Computed values

crystal  symmetry  system  expt.  functional  remark  result
Cd2HgSTe2  Imm2  -  -  DFT-PBEsol  -  bulk modulus B0 47 GPa
ordered Mg0.25Zn0.75O  P3m1, No. 156  neutral point defect V_O (site 2 of 4), 32-site supercell  Mg0.25Zn0.75O (alloy, wurtzite, P63mc): band gap 3.8 eV (film, 300 K, optical absorption)  HSE06@PBE  -  theoretical largest spacing between adjacent energy levels near the Fermi level 2.075 eV; theoretical E_gap (HOMO-LUMO) 2.075 eV
Mo6C5  C2/m, No. 12  (110) surface, 8.9 Å thick film  -  DFT (r2SCAN)  -  WF 4.00 eV
TiNbAl6  C2/m  (010) surface, 3.8 Å film  -  DFT (r2SCAN)  -  density of electronic states g(E) within roughly 0.2 eV on either side of the Fermi level 0.809 states/eV per atom
Hg2PBr  R3m, No. 160  (11-20) surface, 6.5 Å thick film  -  DFT (LDA)  -  surface energy per unit area 0.34 J/m²
Al2YLaO6  I-42m, No. 121  -  -  DFT-PBEsol  -  hole conductivity effective mass (directional harmonic mean) 1.054 m_e
cubic cadmium sulfide  F-43m, No. 216  (110) surface, 6.3 Å thick film  bulk CdS (β, zincblende, F-43m): band gap 2.5 eV  HSE06@PBE  -  theoretical electronic band gap 2.60 eV
nickel trialuminide  C2/m, No. 12  (010) surface, 8.3 Å thick film  -  EAM (force field)  -  surface energy per unit area 1.36 J/m²
ThTe2I2  C2/m, No. 12  -  -  DFT-PBEsol  -  theoretical electronic band gap 0.75 eV
Al3As2Sb  P3m1, No. 156  -  -  DFT-PBE  -  theoretical largest spacing between adjacent energy levels near the Fermi level 0.576 eV; theoretical E_gap (HOMO-LUMO) 0.576 eV
NaCl-type sodium hydride  -  (001) surface, 12.0 Å thick film  -  HSE06@PBE  -  CBM depth below vacuum 0.80 eV
graphite (C)  P63/mmc  sheet, 2 layers  C (graphene, P63/mmc): work function 4.5 eV (monolayer, UPS)  r2SCAN+rVV10  -  WF 4.31 eV
ordered W0.5Mo0.5Te2  Pmmn, No. 59  atomically thin sheet, number of layers: 1  -  DFT (r2SCAN)  -  theoretical electronic band gap 1.20 eV
Ga3In2Sb5  R3m  (11-20) surface, 6.7 Å film  -  DFT (LDA)  -  ionization energy 4.70 eV
NbTaY2O8  C2, No. 5  -  -  HSE06@PBE  -  theoretical largest spacing between adjacent energy levels near the Fermi level 5.634 eV; theoretical E_gap (HOMO-LUMO) 5.634 eV
InAl2N3  P3m1  (11-20) surface, 9.8 Å film  -  DFT-PBE  -  CBM depth below vacuum 4.08 eV
β-InSe  P63/mmc  P substituting for Se, 1 in 16  -  DFT (LDA)  doubtful: the moment doesn't fit the electron count, so bands are partly filled on this k-mesh  net magnetic moment of the simulation cell (spin only) 0.556 μ_B; largest local magnetic moment (spin contribution) 0.119 μ_B
Al6NiCo2Ru3  P-3m1, No. 164  (10-10) surface, 7.1 Å thick film  -  DFT-PBEsol  -  WF 4.60 eV
Hg2Na  P6/mmm, No. 191  (10-11) surface, 10.7 Å thick film  -  DFT-PBE  -  density of electronic states g(E) within roughly 0.2 eV on either side of the Fermi level 0.379 states/eV per atom
orthorhombic GeS  Pnma  sheet, 1 layer  bulk GeS (Pnma): smallest direct gap 1.59 eV (single crystal, 295 K, photoreflectance)  PBE0@PBE  -  theoretical smallest valence-to-conduction band gap at the same k-point 3.288 eV
chalcopyrite magnesium germanium phosphide  -  (110) surface, 6.1 Å thick film  -  rev-vdW-DF2  doubtful: it includes the strain energy of another functional's geometry  surface energy per unit area 0.89 J/m²
indium(I) iodide  -  thin film exposing the (010) face, approximately 12 Å thick, with Na on the outermost In sites  -  DFT (r2SCAN)  -  theoretical smallest valence-to-conduction band gap at the same k-point 1.716 eV
bcc indium  -  (110) surface, 13.1 Å thick film  -  DFT-PBEsol  doubtful  density of electronic states g(E) within roughly 0.2 eV on either side of the Fermi level 0.537 states/eV per atom
NbTaN  P3m1, No. 156  -  -  PET-OMAD-S (machine-learned potential)  -  bulk modulus B0 245 GPa